Computed values

According to DFT-PBEsol, tantala (space group Pbam, no. 55) has an atomic volume of 17.4 A^3/atom. When Ta2O5 (Pmmm) is measured, the volume is 12.73 Å³/atom (diffraction).
At the DFT-PBEsol level, CdIr2Sc (space group Fm-3m, no. 225) shows a lowest optical phonon frequency at Γ (imaginary shown as negative) of 116.4 cm^-1.
According to DFT-HSE06, Hg2PdZr (space group P4/mmm, no. 123) (remark: doubtful: it includes the strain energy of another functional's geometry) has an E_form of -0.23 eV/atom.
At the PBEsol+SOC level, Ce2CN2O2 (space group P-3m1, no. 164) (on the lattice of Sm2CN2O2) shows an average DOS within approximately ±0.2 eV of the Fermi level of 1.694 states/eV per atom, a maximum local spin moment of 0.825 μB and a maximum magnitude of the site-projected orbital moment of 0.720 μB.
According to SevenNet-0 (machine-learned potential), Na2Li2SeTe (space group P4mm) has an atomic volume of 22.8 A^3/atom.
According to N12-SX, Ca3SnF2 (space group Cmcm) (at 0.5 GPa) has a calculated direct band gap of 1.357 eV.
According to PET-OMat-S (machine-learned potential), In5Au3Ag3Sn (space group P3m1, no. 156) has a bulk elastic modulus of 57 GPa.
At the DFT-r2SCAN level, B4P2BiSb (space group P3m1, no. 156) shows an E_form of 0.27 eV/atom.
According to DFT-PBEsol, WNi7 (space group P-6m2) has an E_form of -0.04 eV/atom.
At the PET-OMat-S (machine-learned potential) level, NbTaAs2 (space group Imm2, no. 44) shows a bulk elastic modulus of 168 GPa.
According to DFT-r2SCAN, AlSnIr2Fe2Ti2 (space group P-4m2, no. 115) (-3% uniaxial strain along [110], other dimensions held) has a magnetization M of 0.13 μ_B/atom.
At the MACE-MPA-0 (machine-learned potential) level, K2TaBr6 (space group Fm-3m) (+2.4% uniaxial strain along [110]) shows an atomic volume of 34.7 A^3/atom.
According to SevenNet-l3i5 (machine-learned potential), BaCoSn3 (space group I4mm) (+1.2% shear strain between [110] and [001]) has an energy relative to the unstrained structure of 0.159 meV/atom and a shear component of the stress tensor of 0.162 GPa.
At the DFT-r2SCAN level, NbPbCaNaO6 (space group F-43m, no. 216) shows an E_form of -2.24 eV/atom.
At the Stillinger-Weber (force field) level, wurtzite zinc(II) selenide (space group P63mc, no. 186) (-0.75% uniaxial strain along [1-100]) shows an energy relative to the unstrained structure of 0.297 meV/atom and a uniaxial stress (+ tensile, − compressive) of -0.471 GPa.
At the PBEsol+D3(BJ) level, GaHg2AgTe4 (space group I-42m, no. 121) (-2.25% biaxial strain in the (001) plane) shows an atomic volume of 31.0 A^3/atom.
According to OFR2, ErCsO2 (space group R-3m, no. 166) has a magnetization M of 0.75 μ_B/atom.
At the PET-MAD-S 1.6 (machine-learned potential) level, Hg2SnSTe2 (space group P3m1, no. 156) (remark: without LO-TO splitting) shows a highest phonon wavenumber at q = 0 (without LO–TO splitting) of 204 cm^-1.
At the DFT-r2SCAN level, Y4CPb2 (space group I4/mmm, no. 139) shows an E_form of -0.81 eV/atom.
At the DFT-PBEsol level, PtCo5Mn2 (space group P4mm, no. 99) (+3% biaxial strain in the (110) plane) shows an average DOS within approximately ±0.2 eV of the Fermi level of 1.010 states/eV per atom, a spin polarization near EF of -28.34 %, a maximum local spin moment of 3.349 μB, an energy relative to the unstrained structure of 19.29 meV/atom and an avg. in-plane stress (+ = tension) of 8.430 GPa.
According to DFT-PBEsol, Zn2Cs2AsP (space group P-6m2, no. 187) has a median of the optical transition energies of 3.187 eV.
According to HSE06+D3, pentafluorophenylsilver (space group Cmcm, no. 63) (+2.25% shear strain between [001] and [100]) has a calculated band gap Eg of 4.14 eV.
According to PET-OMat-S (machine-learned potential), PtNi3Ta8 (space group I4/m, no. 87) has an E_form of -0.28 eV/atom.
According to PET-OMat-S (machine-learned potential), PdNiCo8 (space group P3m1, no. 156) has an E_form of 0.04 eV/atom.